With LDA, we obtain for an atomically thin sheet of monoclinic lead metavanadate (PbV2O6) (C2/m) (layer count 2) a conduction band minimum below the vacuum level of 5.88 eV. Calculations on the (11-20) surface of MgZnSe2 (P3m1) (4.1 Å film) with PBE0@PBE yield a calculated Eg (direct) of 4.552 eV. When CdBa2As2 (Cmc21) is measured, the volume is 32.18 Å³/atom (150 K, diffraction). With PET-OMat-S+D3(BJ) (machine-learned potential), we obtain for orthorhombic CdBa2As2 (Cmc21) a volume of 32.2 Å³ per atom. With PBEsol, we obtain for a neutral oxygen-site vacancy in cubic Na3SbO3 (I-43m) (28-atom cell, μi = μi(pure element)) a ΔEf of 4.35 eV.